Calculated properties

When ordered Ga0.5Al0.5N (P3m1, #156) is calculated with SCAN, the volume is 10.9 A^3/atom.
When cuprite-type Ag2O (at p = 12 GPa) is calculated with WC, the volume is 15.9 A^3/atom. Experimentally, Ag2O (Pn-3m) at ambient pressure has a volume of 17.50 Å³/atom (diffraction).
When rock-salt BaTe is calculated with LDA, the volume is 40.6 A^3/atom. In experiments on it, the volume is 42.62 Å³/atom (diffraction).
When ordered ZnS0.5Te0.5 (P3m1, #156) (at p = 1 GPa) is calculated with Stillinger-Weber (force field), the volume is 24.0 A^3/atom.
We ran EAM (force field) on Ta3W3Al2 (R32) and found that its volume is 17.6 A^3/atom.
When Ca3Cd2Hg (P-3m1) is calculated with LDA, the volume is 25.1 A^3/atom.
When B3 ZnO is calculated with PET-OMat-S (machine-learned potential), the volume is 12.4 A^3/atom. As measured, ZnO (P63mc) has a volume of 11.90 Å³/atom (293 K, diffraction).
When AgAu (P4/mmm, #123) is calculated with GGA-PBE, the volume is 17.7 A^3/atom.
When cubic ZrN ((001) biaxial strain, ε = -0.75%) is calculated with WC, the volume is 11.8 A^3/atom. In experiments on unstrained ZrN (Fm-3m), the volume is 11.99 Å³/atom (diffraction).
We ran r²SCAN on Zr2Ag (I4/mmm, #139) ((001) biaxial strain, ε = +1.5%) and found that its volume is 21.5 A^3/atom. Experimentally, unstrained Zr2Ag (I4/mmm) has a volume of 21.08 Å³/atom (diffraction).
We ran r²SCAN on CaSnN2 (R-3m, #166) and found that its volume is 19.3 A^3/atom.
We ran SCAN on LaYS2 (P4/mmm, #123) and found that its volume is 23.3 A^3/atom.
We ran r²SCAN on WGeSi (I4mm) and found that its volume is 14.2 A^3/atom.
We ran r²SCAN on LiIrAl2 (Fm-3m, #225) and found that its volume is 13.6 A^3/atom. Experiment gives it a volume of 13.54 Å³/atom (diffraction).
We ran GGA-PBEsol on TaNb (Pm-3m) and found that its volume is 17.6 A^3/atom.
We ran SevenNet-l3i5+D3(BJ) (machine-learned potential) on zinc-blende BP (+1% [111] uniaxial strain) and found that its volume is 11.4 A^3/atom. Experimentally, unstrained BP (F-43m) has a volume of 11.68 Å³/atom (diffraction).